Computed values

PET-MAD-S 1.6 (machine-learned potential) predicts that Y2Sc3N5 [C2/m] (+0.75% biaxial strain in the (001) plane) has an average volume per atom of 13 Å^3/atom. PBEsol predicts that ScB2P3 [Cmcm] has an average volume per atom of 14 Å^3/atom. SevenNet-l3i5 (machine-learned potential) gives W2GeSi3 [Pm] (-3% uniaxial strain along [001]) an average volume per atom of 14 Å^3/atom. PBEsol gives AgAlTe2 [P3m1] an average volume per atom of 30 Å^3/atom. As measured, AgAlTe2 (I-42d) has a volume of 29.31 Å³/atom (diffraction).